With PBEsol+SOC, we obtain for Ba2SrScO6 in Fm-3m a density of states within about 0.2 eV of the Fermi level of 1.595 states/eV per atom. With DFT-LDA, we obtain for MnCo₂Al in #225 (+1.5% biaxial strain in the (001) plane) a density of states within about 0.2 eV of the Fermi level of 0.572 states/eV per atom, a mean Fermi velocity of 1.475 10⁵ m/s, a spin polarisation near the Fermi level of 84.99 %, a largest spin moment on one atom of 2.478 μB, a magnetocrystalline anisotropy (positive for an easy axis) of -0.033 meV/atom and a magnetocrystalline anisotropy per volume (positive for an easy axis) of -0.475 MJ/m³. Calculations on NbCo4Pt in F-43m with HSE (remark: doubtful) yield an energy of formation of -0.31 eV per atom. Calculations on PtAu₈ in #139 with r²SCAN+SOC yield a computed band gap of 0.00 eV. With GGA-PBEsol, we obtain for ScInGa2S6 in Imm2 an energy of formation of -0.86 eV per atom. Calculations on Hf4Co2Cu in R-3m with r²SCAN yield a density of states within about 0.2 eV of the Fermi level of 0.889 states/eV per atom. With r²SCAN, we obtain for PbS2 in P4/nmm (on the lattice of NpS2) a density of states within about 0.2 eV of the Fermi level of 0.724 states/eV per atom. With r²SCAN, we obtain for hcp Fe in P63/mmc (+2.4% shear strain between [11-20] and [1-100]) a density of states within about 0.2 eV of the Fermi level of 1.145 states/eV per atom, a mean Fermi velocity of 3.743 10⁵ m/s, an energy relative to the unstrained cell of 3.678 meV/atom and a shear stress of 4.908 GPa. With rev-vdW-DF2, we obtain for As2SSe2 in R-3m (+2.4% uniaxial strain along [11-20], other dimensions held) (remark: doubtful: the gap is so narrow that the bands may be inverted) a mean electron mass of 0.11 electron masses. Calculations on Hg₄ZnSeTe₄ in #8 with r²SCAN yield a lowest optical phonon at the zone centre (negative if imaginary) of 17.93 cm⁻¹. With GGA-PBEsol, we obtain for Au₆Al in #148 (at 5 GPa) a density of states within about 0.2 eV of the Fermi level of 0.310 states/eV per atom. Calculations on SiO₂ in #182 (-2.4% uniaxial strain along [11-20]) with DFT-LDA yield a mean electron mass of 0.57 electron masses. As measured, SiO2 (amorphous) has an electron mass of 0.5 m_e (film, tunnelling effective mass, thermally grown thin oxide, Fowler-Nordheim tunnelling). With HSE, we obtain for LaGdNi₄Ga₂ in #187 (at 12 GPa) a computed band gap of 0.00 eV. Calculations on Ba3SrZn3Br14 in P31m with GGA-PBEsol (remark: doubtful) yield a hole mass (harmonic mean over directions) of 1.189 m_e. With HSE, we obtain for TaP in #109 a computed band gap of 0.00 eV. Measurements on TaP (I41md) find a band gap of 0 eV (metallic, no gap). With GGA-PBEsol, we obtain for Ag4Pb in C2/m (remark: doubtful: the cells may differ in a second way, such as a distortion that only some of them made, so their differences needn't come from the stated change) a bulk modulus of 90 GPa. With DFT-LDA, we obtain for La₄MoSbSe₂ in #10 a net moment of 0.00 μB per atom. Calculations on GePb11 in P31m with revTPSS yield a density of states within about 0.4 eV of the Fermi level of 0.413 states/eV per atom. With r²SCAN, we obtain for TlRbLa2O4 in P-6m2 (remark: without LO-TO splitting) a top optical phonon of 435 cm⁻¹. With r²SCAN+SOC, we obtain for Zn₄N in #221 a density of states within about 0.2 eV of the Fermi level of 0.296 states/eV per atom. With r²SCAN, we obtain for Ti₂Cu₃ in #129 (+3.6% biaxial strain in the (001) plane, other dimensions held) a mean distance to the nearest neighbour of 2.640 Å, a shortest distance from Cu to its first shell of neighbours of 2.607 Å and a longest distance from Cu to its first shell of neighbours of 3.230 Å. Calculations on Hg₃MgSTe₃ in #160 with MACE-MPA-0 (machine-learned potential) yield a lowest optical phonon at the zone centre (negative if imaginary) of 18.83 cm⁻¹. Calculations on AgAlS₂ in #156 (-0.5% uniaxial strain along [11-20]) with r²SCAN yield an energy relative to the unstrained cell of 0.167 meV/atom and a uniaxial stress, positive in tension of -0.578 GPa. With GGA-PBEsol, we obtain for CoSb₂O₆ in #162 an energy of formation of -1.27 eV per atom.